In2NAs (Pmn21), (100) surface, 3.9 Å film / PBE / E_vac − E_CBM: 3.64 eV
(10-10)-oriented HfZr2N3 surface (P-3m1), 11.1 Å thick / PBEsol / γ_surf: 2.83 J/m^2
Sb2SeTe2 (R3m) / PBE+D3(BJ) / theoretical energy gap: 0.17 eV; vs experimental value: Sb2SeTe2 (alloy, R-3m): band gap 0.24 eV (300 K, infrared transmission)
ordered Ga0.75Al0.25P0.5As0.5 (Pm) / GW (G0W0@PBE) / theoretical energy gap: 1.64 eV
IrRu2NiGe2 (P-4m2) / PBE / cell volume per atom: 14.2 Å³ per atom
L12 Pt3Cd / r2SCAN+rVV10 / density of states N(E) averaged over approximately EF ± 0.2 eV: 0.957 states/eV per atom
TiMoCoAl5 (P4/mmm), neutral titanium vacancy, 32-atom supercell / PBE / density of states N(E) averaged over approximately EF ± 0.4 eV: 0.668 states/eV per atom
(110)-oriented zinc-blende CdS surface (F-43m), 14.6 Å thick / Stillinger-Weber (force field) / γ_surf: 0.92 J/m^2